DFT results

Compound & Space group & experiment & Method & V/N [Å^3/atom] \\
\hline
Zn2Mo3O8 & P63mc, No. 186 & volume = 11.00 Å³/atom (18 K, diffraction) & vdW-DF3-opt2 & 11 \\